tetragonal HfCoPdIn (P4/nmm, #129) by DFT (PBEsol) => volume 15.9 Å³/atom
hexagonal CsRbPdGe2 (P-6m2, #187) by DFT-LDA => energy of formation -0.03 eV/atom
triclinic C36H22Br3N10 (P-1, #2) by DFT-LDA => largest spin moment on one atom 0.037 μB
tetragonal MgLuAg2 (P4/mmm, #123) by DFT (PBEsol) => elastic constant C13 64.77 GPa, elastic constant C33 105.7 GPa, elastic constant C44 41.35 GPa, Poisson's ratio (Hill average) 0.322, longitudinal speed of sound in a polycrystal 3.627 km/s, transverse speed of sound in a polycrystal 1.857 km/s
cubic Zr7AlN2 (Fm-3m, #225) by HSE06 hybrid DFT => volume 18.3 Å³/atom
tetragonal FeCo2Sn (P4/mmm, #123) by DFT (PBEsol) => mean distance to the nearest neighbour 2.561 Å, lattice constant a 4.065 Å, lattice constant c 3.117 Å, mean distance from the Sn site to its 8 nearest neighbours 2.561 Å
orthorhombic C4H16Cl6N2Pt (Immm, #71), at 4 GPa by r2SCANh => calculated band gap 3.07 eV
Tl2MnSiS4 (I-42m), on the lattice of Tl2MnSiSe4 by MS-B86bl => calculated band gap 0.75 eV
Si6H12N3OP (R3m) by HSE06+D3 => calculated smallest direct gap 3.900 eV
PtCoCu6 (P4/mmm), +0.8% biaxial strain in the (001) plane by DFT-LDA => net moment 0.17 μB/atom
cubic MoPd (Pm-3m, #221) by r2SCAN meta-GGA => density 10.83 g/cm³, mean distance to the nearest neighbour 2.721 Å, lattice constant a 3.142 Å, shortest distance from Pd to another atom 2.721 Å
orthorhombic HfRu4Ge3 (Pmmm, #47) by DFT (PBEsol) => density of states within about 0.2 eV of the Fermi level 0.206 states/eV per atom
tetragonal MgCd3S4 (I-42m, #121) by r2SCAN-L => calculated band gap 1.90 eV
monoclinic C10H8N6 (P21, #4), at 1.5 GPa by DFT-LDA (remark: doubtful) => hole mass (harmonic mean over directions) 5.387 m_e
trigonal Y2ZrO3 (P-3m1, #164) by DFT (PBEsol) => energy of formation -2.79 eV/atom
Pb3Zn2Se2Te3 (Imm2) by HSE06 hybrid DFT => calculated band gap 0.43 eV
Cd5ZnS5Te (P3m1) by M08-HX => calculated band gap 2.78 eV
rhombohedral Ag5PdAl9 (R3, #146), +2.4% biaxial strain in the (10-10) plane by HSE06 hybrid DFT => calculated band gap 0.00 eV
rhombohedral NbCo3 (R-3m, #166) by optB86b-vdW (remark: doubtful: it includes the strain energy of another functional's geometry) => energy of formation -0.20 eV/atom; vs experiment: NbCo3 (phase not stated): formation enthalpy = -14.1 kcal/mol (298 K)
orthorhombic lithium metagermanate (Li2GeO3) (Imm2, #44) by HSEsol => calculated band gap 4.65 eV; vs experiment: Li2GeO3 (Cmc21): optical gap = 6.0 eV
CO2 (P42/mnm), at 4 GPa by MVS => calculated smallest direct gap 8.552 eV
tetragonal Sc3Ru2Ga (P4/mmm, #123), +2% biaxial strain in the (001) plane, other dimensions held by TM => calculated band gap 0.00 eV
orthorhombic Cs3RbOI2 (Immm, #71) by HSE06 hybrid DFT => energy of formation -1.43 eV/atom
SrCaCu4O4 (I-4m2), +2.25% shear strain between [100] and [001] by DFT-LDA (remark: doubtful: the cells may differ in a second way, such as a distortion that only some of them made, so their differences needn't come from the stated change) => calculated smallest direct gap 1.617 eV